Compound, Symmetry, System, experiment, Theory, Remark, Theoretical band gap [eV]
Au2Cu3, Immm, "(110) slab, t_film = 8.6 Å", -, HSE, -, 0.00
michenerite (PdBiTe), -, "(001) slab, t_film = 13.3 Å", "bulk PdBiTe (cobaltite type, P213): band gap 0 eV (a metal, no gap)", r²SCAN, -, 0.00
Al5AsSb4, Imm2, "(100) slab, t_film = 8.6 Å", -, HSE12s+SOC, -, 1.28
AcScTeO6, P312, -, -, HSE, -, 4.88
Zr2AuC, Cmcm, -, -, AM05, -, 0.00
Ti2Si, P6_3/mmc, "(10-10) slab, t_film = 15.2 Å", -, HISS, -, 0.00
HfAgZn, I4mm, "(110) slab, t_film = 10.8 Å", -, r²SCAN, -, 0.00
Pb2SSe, I4_1/amd, "(110) slab, t_film = 8.5 Å", "bulk PbS0.5Se0.5 (alloy, Fm-3m): band gap 0.33 eV (300 K)", optB88-vdW, -, 1.20
cubic BaTiO3, Pm-3m, -, "band gap 3.41 eV (thermal gap from high-temperature equilibrium conductivity (above 600 C), conductivity minimum vs PO2)", HSE03, -, 2.95
Ti2Co, I4/mcm, "(100) slab, t_film = 11.6 Å", "bulk Ti2Co (Fd-3m): band gap 0 eV (a metal, no gap)", HSE, -, 0.00
Zr2Pt2Ga, C2/c, "(100) slab, t_film = 8.8 Å", -, r²SCAN+SOC, -, 0.00
CaLaIrZn, C2, -, -, HSE, -, 0.00
YScSe2, R3m, "(11-20) slab, t_film = 3.8 Å", -, HSE, -, 0.00
LaPtPdIn, R3m, "(11-20) slab, t_film = 9.2 Å", -, HSE, -, 0.00
MgSc3In2, -, "film, in (110) orientation,, t ≈ 8 Å, outermost In atoms replaced with Ga", -, HSE, -, 0.00
NaTl2AlF6, Fm-3m, -, -, HSE, -, 5.68
Ti3Se2, I4/mmm, -, -, r²SCAN+D3(BJ), -, 0.00
LaNiGa3, I-4m2, "(100) slab, t_film = 4.2 Å", -, HISS+SOC, -, 0.00
Cd3O2S, Cc, -, -, r²SCAN, -, 0.42
W2PtPd3, -, "film, in (110) orientation,, around 9 Å in thickness, indices relative to the ordered structure's axes, outermost Pd exchanged for Cu", -, GGA-PBEsol, -, 0.00
Mn3Fe, -, "(0001) film, about 12 Å thick ({0001} on the underlying hexagonal axes), with Sn for the outermost Fe", -, HISS, -, 0.00
ScSe2, P-1, "sheet, 1 layer", -, HSE06+D3, -, 2.65
Mn2In3, P4/m, -, -, PBEsol+DMFT, not the ground state, 0.00
In3BiTe4, I4/mmm, "(100) slab, t_film = 6.2 Å", -, GGA-PBEsol, -, 0.00
YFe4Ge2, -, "film, in (100) orientation,, t ≈ 7 Å, outermost Ge atoms replaced with Sn", -, HSE, -, 0.00
ZrPdAg, P6_3/mmc, "(11-20) slab, t_film = 7.1 Å", -, r²SCAN, -, 0.00
W4Mo3, C2/m, "(001) slab, t_film = 15.6 Å", -, HSE, -, 0.00
Hf2Co6B, Fm-3m, "(111) slab, t_film = 8.6 Å", -, GGA-PBEsol, -, 0.00
B3N2P, I-4m2, "(100) slab, t_film = 5.5 Å", -, rev-vdW-DF2, -, 0.24
PdGeSe4, P2/m, "two-dimensional structure, 1 ML", -, HSE06+D3(BJ), -, 0.99
Sc5SeS5, P-1, "(010) slab, t_film = 16.4 Å", -, rVV10, -, 0.00
zinc(II) selenide (ZnSe), R3m, "(11-20) slab, t_film = 8.0 Å", "bulk ZnSe (zincblende, F-43m): band gap 2.82 eV (0 K)", HSEsol, -, 2.98